Simulation summary

Experiment gives GaAs (P63mc) a highest zone-centre phonon of 267 cm⁻¹ (nanostructure, Raman scattering at room temperature). According to bond-order (force field), WZ gallium arsenide (uniaxial strain ∥ [0001]: +0.75%) (remark: without LO-TO splitting) has a highest zone-center phonon frequency of 308 cm⁻¹. At the PET-MAD-S 1.6 (machine-learned potential) level, PbTe₂Zn (R3̄m, no. 166) (remark: without LO-TO splitting) shows a highest zone-center phonon frequency of 121 cm⁻¹.